compound	space group	system	theory	mean atomic volume [Å3/atom]	measured
C$_{2}$SiTi	P3m1, No. 156	(0001) biaxial strain, ε = +1.6%	PET-OMAD-S (machine-learned potential)	11.9	-
Al$_{2}$As$_{3}$Ga$_{3}$Sb$_{2}$	Imm2, No. 44	-	DFT-PBE	26.1	-
TaNbC2	P-6m2	-	DFT-PBE	13.2	-
C16 NiZr$_{2}$	-	uniaxial strain ε = -4.5% along [100]	DFT-PBE	18.4	unstrained NiZr2 (I4/mcm): volume = 18.32 Å³/atom (diffraction)
BC$_{5}$Hf$_{3}$Ta$_{3}$	Cm, No. 8	(001) biaxial strain, ε = -0.8%	DFT-PBEsol	11.6	-
Hf2Nb2CN3	Pm	+0.75% biaxial strain in the (001) plane	DFT-r2SCAN	11.5	-
HfS$_{2}$Se$_{2}$Sn	P3m1, No. 156	-	PBE+D3(BJ)	23.7	-
anatase-type stannic oxide	-	-	DFT-PBE	14.6	SnO2 (P42/mnm): volume = 11.92 Å³/atom (diffraction)
BInSb$_{2}$	R3m, No. 160	at a pressure of 1.5 GPa	PET-OMAD-S (machine-learned potential)	24.5	-
AuAg2In	P3m1	+2.4% biaxial strain in the (11-20) plane	DFT-PBE	19.7	-
Hf$_{3}$Nb$_{2}$Te$_{10}$	P-3m1, No. 164	-	PBE+D3(BJ)	26.7	-
C$_{3}$HfMoTa	P-3m1, No. 164	uniaxial strain ε = -2.25% along [11-20]	DFT-PBEsol	11.0	-